Calculated properties

formula	symmetry	system	observed	theory	remark	volume [Å³/atom]
monoclinic Pd₅P	C2/m	-	-	PBEsol	-	14.2
orthorhombic Cu₈CoTi₇	Pmm2	uniaxial [001] strain of -1.5%	-	r2SCAN	-	13.7
tetragonal SnNiPd	P4/nmm	-	-	HSE06	-	15.8
triclinic C₁₄H₁₄N₄O₆	P1̄	at 2 GPa	C14H14N4O6 (P-1) at ambient pressure: volume 9.09 Å³/atom (100 K, diffraction)	rVV10	-	8.1
trigonal In₂Ti₆N	P3̄m1	at 3 GPa	-	r2SCAN+SOC	-	15.9
C32H26P2O4	P-1	-	-	rVV10	-	9.4
cubic Nb (niobium)	Im3̄m	+0.8% (110) biaxial strain	unstrained Nb (Im-3m): volume 17.98 Å³/atom (diffraction)	PBEsol	-	17.5
rhombohedral HgAg₃Se₂	R32	-	-	r2SCAN	-	22.6
orthorhombic RhPtMg₄	Cmmm	-	-	vdW-DF3-opt2	-	17.3
rhombohedral Re₂SSeTe₂	R3m	-	-	LDA	doubtful: it relaxed to a cell whose proportions differ from the given one's by over 8%	20.4
orthorhombic NiCoRu₂Si₄	Cmmm	+1% (010) biaxial strain	-	PBEsol	-	11.8
tetragonal GaZnCr₂	I4/mmm	-	-	PET-OMat-S (machine-learned potential)	-	13.5
orthorhombic PbNb₅	Cmmm	-	-	PET-MAD-S 1.6 (machine-learned potential)	-	19.0
tetragonal WTiRb₂N₄	I4̄	-1% (001) biaxial strain	-	HSE06	-	18.5
PdAg	Pmmn	-	-	rev-vdW-DF2	-	16.3
ZrSiC2	P3m1	-	-	r2SCAN	-	13.4